Relaxed structures from a DFT study of Ir on Sr's site in SrBi2Ta2O9 (Cmc21)

They can include metastable forms and reference structures, such as a clean host or a free molecule. Learned potentials proposed many of the starting structures, and made any amorphous part.

A periodic cell (Bi16IrO72Sr7Ta16, charge +3), relaxed in r2SCAN with forces of up to 0.66 eV/Å left:
112
Lattice="0 0 -11.1166 0 11.1055 -5.5583 12.5713 -2.7764 0" pbc="T T T"
O 1.623 8.412 -15.442
O 10.29 8.352 -15.394
O 6.297 8.386 -15.156
O 8.661 4.583 -14.143
O -0.001 6.716 -14.069
O 3.915 7.366 -14.098
Ta 10.489 4.128 -14.01
Ta 2.09 6.91 -14.007
Sr 0.005 9.777 -13.951
Bi 7.546 6.75 -13.586
Bi 5.005 9.498 -13.639
Bi 5.044 3.994 -13.533
O 10.479 2.635 -12.776
O 2.087 5.417 -12.766
O 10.87 5.518 -12.629
O 1.691 8.298 -12.63
O 10.482 8.31 -12.637
O 1.421 2.458 -12.48
O 6.259 5.465 -12.357
O 6.303 8.27 -12.368
O 6.34 2.705 -12.325
O 8.749 0.897 -11.472
O 3.829 3.678 -11.474
O 8.592 6.572 -11.352
O 3.973 9.322 -11.353
O -0.001 4.466 -11.312
Ta 10.431 6.907 -11.283
Ta 2.138 9.683 -11.283
Ta 10.555 1.365 -11.163
Ta 2.02 4.14 -11.165
Sr -0.001 6.963 -11.208
O 0.003 9.964 -11.205
Bi 7.533 -1.245 -10.824
Bi 5.03 1.536 -10.778
Bi 7.524 4.328 -10.784
Bi 5.011 7.116 -10.804
O 10.427 2.833 -9.937
O 2.137 5.6 -9.928
O 10.822 5.575 -9.859
O 1.742 8.349 -9.862
O 2.278 0.01 -9.827
O 1.704 2.866 -9.759
O 10.367 8.346 -9.845
O 10.866 0.098 -9.75
O 6.295 0.076 -9.592
O 6.288 2.87 -9.587
O 6.245 5.632 -9.589
O 6.311 8.397 -9.617
Sr 0.001 9.644 -8.594
Ta 10.484 -1.362 -8.477
O 8.628 -0.949 -8.465
Ta 2.091 1.414 -8.479
O 3.951 1.821 -8.505
O 8.624 4.544 -8.482
O 0.002 6.735 -8.531
O 3.949 7.32 -8.528
O 0.004 1.171 -8.387
Sr 0.006 4.171 -8.373
Ta 10.468 4.223 -8.438
Ta 2.107 7 -8.441
Bi 7.586 1.178 -8.06
Bi 7.497 6.752 -8.062
Bi 5.101 9.569 -8.075
Bi 5.007 3.958 -8.014
O 2.097 -0.013 -7.071
O 10.527 2.732 -7.143
O 2.057 5.518 -7.131
O 10.922 5.588 -7.053
O 10.811 8.336 -7.1
O 1.658 8.365 -7.055
O 10.856 -0.041 -6.99
O 1.736 2.741 -6.996
O 6.252 -0.06 -6.816
O 6.327 2.695 -6.801
O 6.263 5.486 -6.781
O 6.302 8.249 -6.819
O 8.595 1.05 -5.798
O 3.986 3.836 -5.775
O 8.606 6.665 -5.807
O 3.976 9.457 -5.813
Sr 0.006 1.387 -5.742
Ta 10.432 1.39 -5.708
Ta 2.15 4.169 -5.701
Sr 0.005 6.856 -5.669
O 0.005 4.303 -5.604
Ta 10.398 6.934 -5.61
Ta 2.184 9.707 -5.613
O 0.002 10.53 -5.582
Bi 7.467 -1.257 -5.375
Bi 5.137 1.521 -5.331
Bi 5.09 7.035 -5.283
Bi 7.514 4.277 -5.234
O 10.47 2.882 -4.412
O 2.107 5.649 -4.396
O 2.22 0.011 -4.28
O 10.967 5.646 -4.324
O 10.715 0.078 -4.152
O 1.862 2.846 -4.156
O 6.297 0.046 -4.053
O 6.315 2.836 -4.024
O 6.274 5.624 -4.031
Ta 10.289 -1.376 -2.985
O 0.007 1.157 -3.021
Ta 2.292 1.399 -2.984
Sr 0.006 4.184 -2.906
O 8.515 -1.127 -2.735
O 4.07 1.653 -2.736
Bi 7.539 1.231 -2.419
O 1.771 0.009 -1.539
O 11.16 -0.321 -1.362
O 6.27 -0.075 -1.233
Ir 0.004 1.043 -1.071

A periodic cell (Bi16IrO72Sr7Ta16, charge +3, atomic moments summing to 1.8 μB), relaxed in r2SCAN with forces of up to 0.14 eV/Å left:
112
Lattice="0 0 -11.1166 0 11.1055 -5.5583 12.5713 -2.7764 0" pbc="T T T"
O 10.531 8.666 -15.803
O 1.66 8.447 -15.424
O 6.318 8.397 -15.139
Ta 10.498 4.226 -14.056
O 8.656 4.573 -14.143
O 0 6.738 -14.109
O 3.948 7.333 -14.135
Ta 2.117 6.931 -13.998
Sr 0.079 9.691 -13.911
Bi 7.508 6.748 -13.568
Bi 5.034 9.552 -13.606
Bi 4.91 3.944 -13.532
O 10.602 8.209 -12.884
O 10.458 2.613 -12.85
O 2.102 5.384 -12.805
O 10.875 5.46 -12.602
O 1.757 8.262 -12.591
O 6.291 8.267 -12.356
O 6.298 2.72 -12.327
O 6.212 5.494 -12.316
O 1.247 2.277 -12.117
O 3.822 3.703 -11.482
O 8.714 0.947 -11.378
O 8.623 6.597 -11.406
O 3.973 9.463 -11.366
Ta 10.501 1.471 -11.278
O 0.006 4.513 -11.346
Ta 10.461 6.899 -11.232
Sr 0.063 7.013 -11.159
O 12.552 7.124 -11.21
Ta 2.137 9.748 -11.195
Ta 2.015 4.141 -11.15
Ir 12.145 -1.41 -11.004
Bi 7.502 -1.251 -10.85
Bi 5.066 1.525 -10.847
Bi 7.472 4.317 -10.821
Bi 5.04 7.106 -10.839
O 10.37 8.488 -10.089
O 10.429 2.829 -9.953
O 2.111 5.663 -9.967
O 11.121 0.028 -9.936
O 2.438 0.062 -9.9
O 10.781 5.625 -9.814
O 1.791 8.411 -9.808
O 6.298 0.078 -9.59
O 6.273 2.868 -9.569
O 1.888 2.987 -9.608
O 6.231 5.64 -9.595
O 6.312 8.384 -9.587
O 0.079 1.065 -9.048
O 8.685 -1.017 -8.58
O 12.561 3.998 -8.535
O 8.626 4.522 -8.469
O 3.965 7.318 -8.452
Ta 10.473 -1.358 -8.424
Ta 2.226 1.422 -8.447
Sr 0.063 4.24 -8.36
Ta 10.457 4.171 -8.416
Ta 2.129 6.977 -8.386
Sr 0.037 9.681 -8.449
O 4.043 1.717 -8.331
Bi 7.47 6.745 -8.077
Bi 5.046 9.514 -8.052
Bi 7.512 1.258 -8.028
Bi 4.989 3.984 -7.968
O 10.316 8.069 -7.364
O 1.907 -0.033 -7.15
O 10.51 2.666 -7.203
O 2.073 5.454 -7.168
O 10.982 -0.093 -7.102
O 1.642 2.654 -6.985
O 10.913 5.511 -6.982
O 1.663 8.294 -6.987
O 6.274 -0.065 -6.799
O 6.289 2.67 -6.772
O 6.26 5.446 -6.789
O 6.326 8.247 -6.814
O 0.102 10.726 -5.879
O 8.673 0.958 -5.833
O 3.934 3.742 -5.795
Ta 10.314 6.922 -5.75
O 12.57 1.59 -5.692
O 4.083 9.322 -5.734
Sr 0.052 1.35 -5.557
Ta 10.495 1.384 -5.643
Ta 2.094 4.102 -5.621
O 8.545 6.628 -5.636
Sr 0.056 6.881 -5.633
Ta 2.309 9.738 -5.632
Bi 7.526 -1.218 -5.268
Bi 5.036 1.511 -5.3
Bi 7.47 4.26 -5.183
Bi 5.064 7.057 -5.225
O 10.454 2.918 -4.465
O 2.116 5.652 -4.425
O 2.139 0.12 -4.348
O 10.934 5.76 -4.289
O 10.849 0.102 -4.203
O 1.722 2.878 -4.117
O 6.268 0.061 -4.025
O 6.244 2.803 -4.01
O 6.249 5.609 -4.008
O 12.533 -1.709 -3.063
Ta 10.457 -1.458 -2.94
O 8.656 -0.926 -2.915
Sr 12.569 1.422 -2.85
Ta 2.005 1.338 -2.748
O 3.793 1.895 -2.682
Bi 7.532 1.202 -2.48
O 2.268 -0.254 -1.701
O 11.052 -0.36 -1.298
O 6.248 -0.052 -1.237

A periodic cell (Bi16IrO72Sr7Ta16, charge -1), relaxed in r2SCAN with forces of up to 0.17 eV/Å left:
112
Lattice="0 0 -11.1166 0 11.1055 -5.5583 12.5713 -2.7764 0" pbc="T T T"
O 1.712 8.374 -15.431
O 6.331 8.422 -15.139
O 9.658 7.848 -14.919
O 8.656 4.57 -14.162
O 3.982 7.308 -14.141
Ta 10.495 4.166 -14.011
O 0.015 6.716 -14.047
Ta 2.132 6.956 -14.03
Sr 0.079 9.681 -13.962
Bi 7.576 6.76 -13.616
Bi 5.002 3.981 -13.505
Bi 5.043 9.553 -13.541
O 2.136 5.487 -12.764
O 1.733 2.77 -12.654
O 10.878 5.605 -12.683
O 1.75 8.281 -12.634
O 10.452 2.891 -12.542
O 10.604 8.439 -12.502
O 6.317 2.667 -12.364
O 6.313 8.252 -12.354
O 6.256 5.45 -12.335
O 3.957 3.798 -11.394
O 3.969 9.377 -11.376
O 8.64 1.024 -11.326
O 0.023 4.448 -11.277
O 8.65 6.601 -11.329
Ta 10.5 1.395 -11.243
Ta 2.079 4.136 -11.243
Ta 10.496 6.93 -11.195
Sr 0.036 6.957 -11.238
Ta 2.12 9.742 -11.219
O 0.029 9.926 -11.237
Bi 7.55 -1.206 -10.779
Bi 5.066 1.562 -10.792
Bi 7.542 4.358 -10.786
Bi 5.065 7.099 -10.829
Ir 11.806 -1.939 -10.673
O 10.895 -0.175 -10.047
O 2.131 5.681 -9.991
O 2.331 0.023 -9.914
O 10.893 5.489 -9.906
O 10.486 2.653 -9.754
O 1.848 2.893 -9.789
O 1.727 8.408 -9.829
O 10.48 8.2 -9.68
O 6.282 0.102 -9.582
O 6.305 2.884 -9.588
O 6.267 5.649 -9.597
O 6.285 8.433 -9.603
O 0.018 1.116 -8.759
O 8.619 -0.897 -8.572
O 8.64 4.558 -8.572
Ta 10.398 -1.521 -8.527
Ta 2.174 1.407 -8.51
Sr 12.562 1.358 -8.51
O 4.014 1.744 -8.477
O 0.005 6.701 -8.485
Ta 2.105 6.964 -8.462
O 3.952 7.355 -8.498
Ta 10.497 4.227 -8.398
Sr 12.568 6.993 -8.406
Bi 7.564 1.217 -7.996
Bi 5.032 3.991 -7.993
Bi 7.576 6.773 -8.017
Bi 5.027 9.517 -8.02
O 2.015 -0.048 -7.181
O 10.864 0.006 -7.202
O 2.126 5.462 -7.212
O 1.665 2.692 -7.091
O 10.867 5.627 -7.084
O 10.464 2.839 -7.014
O 1.653 8.297 -7.045
O 6.295 -0.091 -6.802
O 6.313 2.712 -6.777
O 6.285 5.465 -6.827
O 6.322 8.247 -6.815
O 10.66 8.582 -6.824
O 8.616 6.632 -5.948
O 8.629 1.013 -5.802
O 3.952 3.765 -5.816
O 0.008 4.378 -5.766
O 3.984 9.313 -5.802
Ta 10.49 1.325 -5.733
Sr 0.029 1.36 -5.69
Ta 2.096 4.132 -5.708
Sr 0.004 6.908 -5.685
Ta 2.162 9.733 -5.683
O 0.006 10.102 -5.606
Ta 10.404 7 -5.477
Bi 7.524 4.291 -5.257
Bi 7.548 -1.22 -5.215
Bi 5.016 1.579 -5.174
Bi 5.066 7.112 -5.24
O 10.866 -0.078 -4.404
O 2.177 0.098 -4.413
O 10.939 5.517 -4.351
O 2.095 5.618 -4.428
O 1.734 2.83 -4.311
O 10.507 2.697 -4.248
O 6.311 5.652 -4.073
O 6.299 0.091 -4.007
O 6.322 2.872 -4.018
O 0.039 1.178 -3.067
O 8.657 -1.074 -2.983
O 3.951 1.792 -3.009
Ta 10.536 -1.314 -2.867
Ta 2.073 1.418 -2.851
Sr 0.045 4.186 -2.925
Bi 7.573 1.189 -2.422
O 2.169 -0.12 -1.665
O 10.808 0.207 -1.714
O 6.277 -0.084 -1.229

A periodic cell (Bi16IrO72Sr7Ta16, atomic moments summing to 0.9 μB), relaxed in r2SCAN with forces of up to 0.16 eV/Å left:
112
Lattice="0 0 -11.1166 0 11.1055 -5.5583 12.5713 -2.7764 0" pbc="T T T"
O 10.39 8.313 -15.42
O 1.689 8.469 -15.422
O 6.323 8.42 -15.083
O 8.642 4.567 -14.158
O 0.014 6.711 -14.098
O 3.934 7.358 -14.111
Ta 10.489 4.186 -14.016
Ta 2.085 6.953 -14.031
Sr 12.556 6.987 -14.029
Bi 5.007 4.011 -13.503
Bi 7.528 6.8 -13.531
Bi 5 9.553 -13.535
O 2.122 5.405 -12.835
O 10.478 2.788 -12.679
O 10.855 5.566 -12.659
O 10.429 8.324 -12.666
O 1.699 8.234 -12.605
O 1.682 2.607 -12.522
O 6.318 2.731 -12.321
O 6.262 5.496 -12.312
O 6.279 8.256 -12.328
O 3.921 3.789 -11.379
O 8.62 1.052 -11.313
O 0.018 4.458 -11.321
O 8.605 6.609 -11.287
O 3.941 9.368 -11.337
Ta 2.08 9.707 -11.268
O 0.006 9.943 -11.33
Ta 10.488 1.345 -11.223
Ta 2.059 4.173 -11.21
Sr 12.531 4.182 -11.214
Ta 10.45 6.959 -11.243
Bi 5.02 7.122 -10.755
Bi 7.542 -1.2 -10.735
Bi 5.022 1.575 -10.74
Bi 7.524 4.346 -10.744
O 1.934 0.251 -10.178
O 2.147 5.718 -10.035
O 10.479 2.823 -9.904
O 10.839 5.576 -9.866
O 10.584 8.379 -9.881
O 10.851 0.066 -9.83
O 1.723 8.429 -9.829
O 1.738 2.958 -9.743
O 6.313 8.396 -9.561
O 6.268 0.103 -9.545
O 6.292 2.876 -9.549
O 6.236 5.634 -9.538
O 8.622 -0.972 -8.557
O 3.92 1.688 -8.602
Ta 10.494 -1.367 -8.503
Ta 2.05 1.424 -8.469
O 8.608 4.522 -8.522
O 0.014 6.722 -8.534
Ta 2.098 6.926 -8.454
Sr 12.514 6.869 -8.51
O 3.936 7.346 -8.509
O 12.547 -1.599 -8.404
Sr 12.535 1.395 -8.413
Ta 10.45 4.167 -8.445
Bi 7.553 1.196 -7.994
Bi 5.019 4.001 -7.956
Bi 7.505 6.773 -7.971
Bi 5.046 9.572 -7.986
O 2.123 -0.178 -7.34
O 2.109 5.407 -7.238
O 10.215 8.23 -7.172
O 10.834 -0.018 -7.066
O 10.493 2.73 -7.111
O 10.888 5.53 -7.072
O 1.738 2.659 -7.008
O 1.659 8.219 -7.001
O 6.263 -0.073 -6.771
O 6.286 2.668 -6.786
O 6.244 5.453 -6.771
O 6.314 8.239 -6.742
O 12.557 7.394 -5.898
O 3.95 3.776 -5.755
Ta 2.174 9.681 -5.778
Sr 12.535 -1.4 -5.684
O 8.614 1.01 -5.723
Ta 10.46 1.335 -5.65
Sr 12.548 4.102 -5.659
O 0.025 4.356 -5.72
O 8.581 6.515 -5.722
Ta 10.398 6.947 -5.684
Ta 2.094 4.118 -5.632
O 3.997 9.366 -5.624
Bi 7.518 -1.217 -5.211
Bi 5.063 1.572 -5.236
Bi 7.547 4.335 -5.168
Bi 5.048 7.119 -5.179
O 2.039 0.19 -4.532
O 2.124 5.682 -4.468
O 10.914 -0.022 -4.279
O 10.485 2.804 -4.345
O 10.942 5.596 -4.348
O 1.719 2.824 -4.195
O 6.252 0.078 -3.993
O 6.305 2.858 -3.988
O 6.279 5.656 -3.983
O 8.575 -1.02 -3.008
Ta 2.212 1.281 -2.88
O 3.989 1.81 -2.908
Ta 10.391 -1.381 -2.826
Sr 12.562 1.371 -2.839
O 0.01 1.057 -2.626
Bi 7.527 1.249 -2.397
O 2.615 -0.48 -2.024
O 10.778 0.031 -1.566
O 6.266 -0.054 -1.198
Ir 0.74 0.904 -0.69

A periodic cell (Bi16IrO72Sr7Ta16, charge +2, atomic moments summing to 0.9 μB), relaxed in r2SCAN with forces of up to 0.28 eV/Å left:
112
Lattice="0 0 -11.1166 0 11.1055 -5.5583 12.5713 -2.7764 0" pbc="T T T"
O 10.354 8.65 -15.731
O 1.645 8.361 -15.471
O 6.314 8.395 -15.135
O 3.943 7.324 -14.164
O 12.56 3.939 -14.067
O 8.643 4.557 -14.135
Ta 10.485 4.192 -14.021
Ta 2.114 6.962 -14.026
Sr 0.032 9.655 -13.943
Bi 5.044 3.973 -13.557
Bi 5.07 9.557 -13.584
Bi 7.534 6.753 -13.544
O 10.434 2.56 -12.858
O 10.416 8.15 -12.844
O 1.73 8.318 -12.665
O 10.839 5.433 -12.574
O 2.127 5.552 -12.636
O 6.327 2.71 -12.326
O 6.255 5.468 -12.326
O 6.314 8.252 -12.343
O 8.723 0.91 -11.414
O 12.538 1.701 -11.367
O 3.969 9.388 -11.365
Ta 10.543 1.416 -11.265
Ta 2.052 4.123 -11.255
O 8.608 6.574 -11.33
O 12.542 7.154 -11.294
O 3.883 3.736 -11.201
Ta 10.457 6.92 -11.19
Sr 0.045 6.976 -11.209
Ta 2.133 9.725 -11.242
Bi 7.502 -1.227 -10.837
Bi 5.049 1.592 -10.788
Bi 7.543 4.353 -10.778
Bi 5.048 7.132 -10.791
Ir 12.07 -1.442 -10.589
O 1.375 2.53 -10.104
O 10.423 2.841 -9.983
O 10.446 8.472 -10.017
O 1.741 8.335 -9.893
O 2.386 -0.06 -9.822
O 2.028 5.464 -9.805
O 10.827 5.622 -9.805
O 10.975 0.089 -9.726
O 6.277 0.103 -9.568
O 6.32 2.882 -9.553
O 6.282 5.668 -9.573
O 6.317 8.418 -9.565
O 12.507 -1.768 -8.698
O 3.92 1.907 -8.61
Ta 2.141 1.4 -8.527
O 12.54 3.971 -8.54
O 8.64 4.561 -8.494
O 3.929 7.312 -8.521
Sr 0.039 9.742 -8.478
O 8.519 -1.037 -8.443
Sr 0.017 4.245 -8.405
Ta 10.474 4.161 -8.422
Ta 2.09 6.975 -8.43
Ta 10.305 -1.374 -8.328
Bi 7.503 1.278 -7.984
Bi 5.041 4.044 -7.994
Bi 7.521 6.798 -8.043
Bi 5.049 9.566 -8.024
O 10.424 8.04 -7.356
O 10.479 2.637 -7.216
O 1.657 2.784 -7.202
O 2.01 0.027 -7.149
O 2.042 5.574 -7.075
O 1.611 8.355 -7.064
O 10.858 -0.151 -6.987
O 10.933 5.478 -6.977
O 6.277 -0.079 -6.783
O 6.288 2.708 -6.782
O 6.294 5.5 -6.777
O 6.321 8.271 -6.8
O 8.633 0.997 -5.761
O 3.948 3.794 -5.831
O 4 9.314 -5.791
O 12.545 1.568 -5.734
Ta 2.108 4.121 -5.691
O 8.596 6.632 -5.672
Ta 10.395 6.918 -5.728
Ta 2.209 9.748 -5.67
Sr 0.052 1.365 -5.615
Ta 10.477 1.379 -5.61
Sr 0.04 6.864 -5.646
O 0.03 10.577 -5.584
Bi 7.541 -1.176 -5.244
Bi 5.008 1.548 -5.17
Bi 7.511 4.306 -5.205
Bi 5.06 7.085 -5.227
O 10.461 2.93 -4.47
O 2.122 0.023 -4.374
O 1.747 2.753 -4.378
O 2.071 5.535 -4.319
O 10.916 5.709 -4.27
O 10.853 0.129 -4.145
O 6.293 0.085 -3.998
O 6.283 2.879 -4.01
O 6.243 5.604 -3.983
O 0.033 1.138 -3.065
O 3.97 1.748 -3.034
Ta 2.106 1.397 -2.856
Sr 0.088 4.179 -2.903
Ta 10.552 -1.424 -2.831
O 8.728 -0.935 -2.848
Bi 7.604 1.188 -2.418
O 2.229 -0.084 -1.622
O 1.778 2.841 -1.645
O 6.279 -0.08 -1.241
O 11.112 -0.451 -1.136

A periodic cell (Bi16IrO72Sr7Ta16, charge +2, atomic moments summing to 0.9 μB), relaxed in r2SCAN with forces of up to 0.51 eV/Å left:
112
Lattice="0 0 -11.1166 0 11.1055 -5.5583 12.5713 -2.7764 0" pbc="T T T"
O 10.27 8.346 -15.471
O 1.705 8.348 -15.392
O 6.3 8.401 -15.136
O 8.627 4.543 -14.09
O 3.968 7.312 -14.099
Ta 10.476 4.204 -14.046
O 0.011 6.664 -14.039
Ta 2.116 6.981 -14.048
Sr 0.014 9.711 -14.031
Bi 5.089 3.992 -13.626
Bi 7.565 6.765 -13.556
Bi 5.025 9.536 -13.564
O 10.426 2.578 -12.826
O 2.158 5.36 -12.82
O 10.727 8.282 -12.76
O 10.871 5.467 -12.599
O 1.727 8.246 -12.601
O 6.338 2.711 -12.353
O 1.541 2.547 -12.321
O 6.284 5.496 -12.334
O 6.326 8.272 -12.342
O 8.652 6.671 -11.418
O 3.944 9.445 -11.417
O 8.525 1.041 -11.291
Ta 10.294 1.479 -11.267
O 4.064 3.831 -11.289
Ta 2.295 4.254 -11.265
O 0.007 4.357 -11.339
Ta 10.496 6.934 -11.211
Sr 0.013 6.995 -11.171
Ta 2.103 9.712 -11.21
O 0.013 9.885 -11.183
Ir 0.005 2.402 -10.905
Bi 7.487 -1.278 -10.827
Bi 5.114 1.516 -10.836
Bi 7.518 4.32 -10.786
Bi 5.091 7.094 -10.77
O 10.419 2.886 -10.015
O 2.163 5.658 -10.009
O 10.433 8.444 -9.954
O 2.312 0.01 -9.904
O 10.914 0.14 -9.817
O 1.671 2.913 -9.816
O 10.804 5.619 -9.823
O 1.794 8.393 -9.822
O 6.281 0.068 -9.575
O 6.323 2.855 -9.577
O 6.294 5.644 -9.574
O 6.304 8.427 -9.569
O 0.005 1.202 -9.165
O 0.01 6.709 -8.594
Ta 10.456 -1.391 -8.474
O 8.656 -0.991 -8.506
Ta 2.135 1.386 -8.474
O 3.929 1.793 -8.503
O 8.614 4.525 -8.487
O 3.981 7.287 -8.483
Ta 10.464 4.189 -8.404
Ta 2.126 6.963 -8.403
Sr 0.012 9.702 -8.393
Sr 0.008 4.245 -8.314
Bi 7.551 1.22 -8.001
Bi 5.049 4.002 -7.992
Bi 4.994 9.476 -7.968
Bi 7.603 6.723 -7.949
O 1.868 -0.043 -7.195
O 10.502 2.643 -7.217
O 2.088 5.419 -7.212
O 10.429 8.123 -7.249
O 10.966 -0.111 -7.061
O 1.617 2.665 -7.061
O 10.91 5.444 -7.037
O 1.682 8.222 -7.037
O 6.274 -0.087 -6.788
O 6.287 2.65 -6.798
O 6.292 5.439 -6.783
O 6.327 8.236 -6.764
O 8.649 0.972 -5.827
O 3.936 3.732 -5.827
O 8.668 6.461 -5.809
O 3.923 9.244 -5.808
Ta 10.482 1.342 -5.657
Ta 2.099 4.116 -5.657
O 0.01 4.379 -5.696
Ta 10.521 6.975 -5.664
Ta 2.086 9.747 -5.665
O 0.003 9.905 -5.685
Sr 0.009 1.348 -5.567
Sr 0.009 6.917 -5.627
Bi 7.506 -1.25 -5.262
Bi 5.051 1.544 -5.274
Bi 7.585 4.363 -5.22
Bi 5.021 7.1 -5.218
O 2.163 0.113 -4.389
O 10.452 2.853 -4.431
O 2.141 5.623 -4.426
O 10.882 5.575 -4.271
O 10.847 0.075 -4.199
O 1.736 2.847 -4.199
O 6.276 0.078 -4.034
O 6.294 2.828 -4.02
O 6.286 5.611 -4.008
O 0.007 1.15 -3.003
Sr 0.006 4.172 -2.892
Ta 10.517 -1.424 -2.84
O 8.71 -0.924 -2.796
Ta 2.071 1.354 -2.836
O 3.872 1.865 -2.788
Bi 7.507 1.188 -2.524
O 2.152 -0.203 -1.683
O 11.043 -0.233 -1.206
O 6.242 -0.081 -1.231

A periodic cell (Bi16IrO72Sr7Ta16, charge +1), relaxed in r2SCAN:
112
Lattice="0 0 -11.1166 0 11.1055 -5.5583 12.5713 -2.7764 0" pbc="T T T"
O 10.381 8.347 -15.452
O 1.655 8.351 -15.41
O 6.282 8.419 -15.105
O 8.615 4.575 -14.119
O 3.935 7.329 -14.107
O 12.555 3.898 -14.008
Ta 10.461 4.212 -14.049
Ta 2.087 6.987 -14.046
Sr 12.56 6.965 -14.003
Bi 5.077 4.022 -13.613
Bi 7.544 6.778 -13.527
Bi 5.016 9.542 -13.529
O 10.372 2.663 -12.747
O 2.149 5.452 -12.732
O 10.414 8.266 -12.725
O 10.85 5.494 -12.615
O 1.695 8.281 -12.621
O 1.581 2.689 -12.542
O 6.288 2.704 -12.359
O 6.272 5.478 -12.342
O 6.305 8.26 -12.323
O 12.547 1.646 -11.303
O 4.022 3.811 -11.263
O 8.607 6.561 -11.329
O 12.557 7.186 -11.31
O 3.94 9.332 -11.32
Ir 12.551 -0.314 -11.239
O 8.513 1.024 -11.245
Ta 10.289 1.461 -11.248
Ta 2.245 4.233 -11.247
Sr 12.56 4.199 -11.212
Ta 10.454 6.927 -11.232
Ta 2.096 9.703 -11.231
Bi 7.502 -1.228 -10.754
Bi 5.045 1.557 -10.769
Bi 7.518 4.362 -10.76
Bi 5.037 7.144 -10.737
O 10.43 8.402 -9.95
O 2.16 0.007 -9.88
O 10.976 -0.001 -9.939
O 1.56 2.77 -9.945
O 10.398 2.824 -9.939
O 2.137 5.584 -9.923
O 1.686 8.365 -9.854
O 10.86 5.595 -9.85
O 6.299 2.87 -9.557
O 6.234 0.082 -9.544
O 6.269 5.658 -9.547
O 6.288 8.447 -9.538
O 8.664 -0.918 -8.614
O 3.87 1.877 -8.62
O 12.559 3.901 -8.571
Ta 10.49 -1.396 -8.461
Ta 2.052 1.381 -8.461
O 8.619 4.573 -8.524
O 3.928 7.334 -8.531
O 12.557 -1.631 -8.413
Sr 12.556 1.419 -8.383
Ta 10.465 4.21 -8.415
Ta 2.076 6.984 -8.415
Sr 12.561 6.973 -8.428
Bi 7.527 1.22 -7.983
Bi 5.023 4.004 -7.999
Bi 7.559 6.771 -7.954
Bi 4.98 9.532 -7.94
O 2.137 -0.049 -7.152
O 10.46 2.712 -7.171
O 2.081 5.498 -7.154
O 10.39 8.198 -7.222
O 10.838 -0.024 -7.082
O 1.699 2.759 -7.084
O 10.91 5.494 -7.059
O 1.64 8.277 -7.063
O 6.257 -0.086 -6.773
O 6.258 2.677 -6.79
O 6.276 5.468 -6.773
O 6.282 8.239 -6.756
O 8.589 1.029 -5.767
O 3.95 3.798 -5.754
O 8.657 6.501 -5.784
O 3.892 9.283 -5.785
Sr 12.555 -1.382 -5.668
Ta 10.439 1.367 -5.674
O 12.554 1.613 -5.723
Ta 2.099 4.141 -5.672
Sr 12.559 4.133 -5.651
Ta 10.511 6.99 -5.677
O 12.556 7.199 -5.729
Ta 2.046 9.764 -5.675
Bi 7.512 -1.202 -5.195
Bi 5.006 1.593 -5.232
Bi 7.571 4.387 -5.229
Bi 5.007 7.123 -5.205
O 2.109 0.064 -4.379
O 10.46 2.844 -4.384
O 2.079 5.609 -4.369
O 10.836 0.053 -4.278
O 1.695 2.822 -4.282
O 10.894 5.582 -4.291
O 6.238 0.115 -4.009
O 6.295 2.861 -4.005
O 6.274 5.636 -3.997
O 12.552 -1.623 -3.035
Sr 12.555 1.412 -2.952
Ta 10.479 -1.407 -2.897
O 8.653 -0.952 -2.945
Ta 2.062 1.372 -2.895
O 3.88 1.84 -2.943
Bi 7.467 1.226 -2.49
O 2.149 -0.121 -1.651
O 10.946 -0.093 -1.421
O 6.241 -0.082 -1.221
